{"compound": "PdCo7Si2Ge2", "space_group": "Pm", "system": "neutral Co vacancy (site 7 of 7), 24-atom cell", "method": "DFT-HSE06", "remark": "doubtful: the cells may be in different spin or electronic states, so their differences needn't come from the stated change", "density of states within about 0.4 eV of the Fermi level [states/eV per atom]": 0.227, "spin polarisation near the Fermi level [%]": 3.62, "net spin moment of the cell [μB]": 15.26, "largest spin moment on one atom [μB]": 1.999}
{"compound": "tetragonal Pd4CuIn3", "space_group": "P4/mmm", "method": "DFT-PBEsol", "density of states within about 0.4 eV of the Fermi level [states/eV per atom]": 0.345}
{"compound": "tetragonal La12In3Ga", "space_group": "P4/mmm", "method": "SG4", "density of states within about 0.4 eV of the Fermi level [states/eV per atom]": 1.265}
{"compound": "tetragonal MgIn2Bi", "space_group": "P4/mmm", "method": "DFT-HSE06", "remark": "doubtful", "density of states within about 0.4 eV of the Fermi level [states/eV per atom]": 0.385}
{"compound": "orthorhombic Hf5Co2Sb", "space_group": "Fmmm", "method": "vdW-DF2", "density of states within about 0.4 eV of the Fermi level [states/eV per atom]": 1.065}
{"compound": "orthorhombic Y2IrNiAl", "space_group": "Imm2", "system": "Ir-site Pd, 16.7% Pd", "method": "DFT-HSE06", "density of states within about 0.4 eV of the Fermi level [states/eV per atom]": 0.554}
{"compound": "orthorhombic Co2Pt", "space_group": "Pnma", "system": "neutral Co-site vacancy (site 2 of 2), 24-atom cell", "method": "DFT-r2SCAN", "density of states within about 0.4 eV of the Fermi level [states/eV per atom]": 0.813, "spin polarisation near the Fermi level [%]": -70.79, "net spin moment of the cell [μB]": 32.72, "largest spin moment on one atom [μB]": 2.154}
{"compound": "tetragonal TbCoC", "space_group": "P4_2/mmc", "method": "HSE12s", "density of states within about 0.4 eV of the Fermi level [states/eV per atom]": 0.250, "spin polarisation near the Fermi level [%]": -24.00, "largest spin moment on one atom [μB]": 5.977}
{"compound": "Ta3TiV6W2", "space_group": "R3m", "method": "vdW-DF2", "density of states within about 0.4 eV of the Fermi level [states/eV per atom]": 1.066}
{"compound": "monoclinic TiPt3S3Te4Se", "space_group": "Cm", "method": "r2SCAN+D3(BJ)", "density of states within about 0.4 eV of the Fermi level [states/eV per atom]": 0.234, "energy of mixing from TiPt3S3Se5 and TiPt3S3Te5 in the Cm structure [meV/atom]": 1.862}
{"compound": "body-centered cubic gold", "system": "Cr substitutional, 12.5% Cr", "method": "WC", "density of states within about 0.4 eV of the Fermi level [states/eV per atom]": 0.377, "spin polarisation near the Fermi level [%]": 37.55, "net spin moment of the cell [μB]": 4.195, "largest spin moment on one atom [μB]": 3.676}
{"compound": "L10 CoPt", "space_group": "P4/mmm", "method": "DFT-HSE06", "remark": "doubtful: the cell isn't fully relaxed", "density of states within about 0.4 eV of the Fermi level [states/eV per atom]": 0.555, "spin polarisation near the Fermi level [%]": -68.93, "largest spin moment on one atom [μB]": 2.381, "measured": "ordered moment 1.7 μB (for Co, on a powder)"}